optB86b-vdW gives Sr2ZnBi2 (Ibam) a D(E) averaged from about 0.2 eV below to about 0.2 eV above EF of 0.084 states/eV per atom.
DFT (LDA) gives MoReS8W2 (P-6m2) (under 0.5 GPa) a D(E) averaged from about 0.4 eV below to about 0.4 eV above EF of 0.302 states/eV per atom.
PBE+D3 predicts that In2Ga2Sb3P (R3m) has a V/N of 30.4 A^3/atom.
DFT-HSE06 gives FeLa2O6Sc (P4/mmm) (under 10 GPa) (remark: doubtful) a largest single-site spin moment (m_max) of 2.554 μ_B.
DFT-PBEsol predicts that La2MoN2O2 (P-6m2) (remark: doubtful) has a near-EF spin polarization of -25.54 %.
Experimentally, unstrained FeO6Pb2Ta (alloy, R3m) has an ordered moment of 3.08 μB (for Fe, 10 K, neutron powder diffraction). DFT-PBE predicts that FeO6Pb2Ta (Fm-3m) (lattice fixed to that of ScPb2TaO6) has a largest single-site spin moment (m_max) of 4.018 μ_B.
DFT-PBEsol predicts that LiNaS2 (P63/mmc) (ε = +1.6% along [1-100], all other strain components zero) has a CBM effective mass of 0.37 m_0.
Stillinger-Weber (force field) gives HgCdSTe (R3m) (at 0.5 GPa) a V/N of 28.7 A^3/atom.
PET-OMat-S+D3(BJ) (machine-learned potential) gives GeO3Sn (C2/m) (-0.75% biaxial strain parallel to (001)) a strain energy Es of 0.976 meV/atom and a ⟨σ∥⟩ (tension positive) of -1.556 GPa.
PET-OMat-S (machine-learned potential) predicts that a sheet of AlCl3 (+3% biaxial strain in its plane) (remark: without LO-TO splitting) has a top zone-centre optical mode of 450 cm⁻¹.
DFT (LDA) predicts that Ge9Pb (R3m) has a D(E) averaged from about 0.2 eV below to about 0.2 eV above EF of 0.088 states/eV per atom.
DFT-PBEsol predicts that NaCuSe (P4/nmm) (-1.2% uniaxial strain along [110]) (remark: without LO-TO splitting) has a top zone-centre optical mode of 199 cm⁻¹.